HSE06 run on CsNaS [P4/nmm] finished: calculated least direct gap = 3.73 eV
HSE06 run on ClI5PdTl2 [Pc] finished: calculated least direct gap = 0.90 eV
r2SCANh run on AgCuS [Cmcm] finished: calculated least direct gap = 1.03 eV, density = 6.10 g/cm³, energy above competing phases = -12 meV/atom [observed: density 6.194 g/cm³ (stromeyerite, X-ray density); AgCuS (room-temperature orthorhombic (beta), Cmc21): band gap 1.25 eV (powder, 300 K, diffuse reflectance)]
HSE06 run on α-Cl9Cs3Sb2 [P-3m1] finished: calculated least direct gap = 2.99 eV [observed: Cl9Cs3Sb2 (orthorhombic beta phase, Pnma): optical gap 2.98 eV (UV-vis diffuse reflectance)]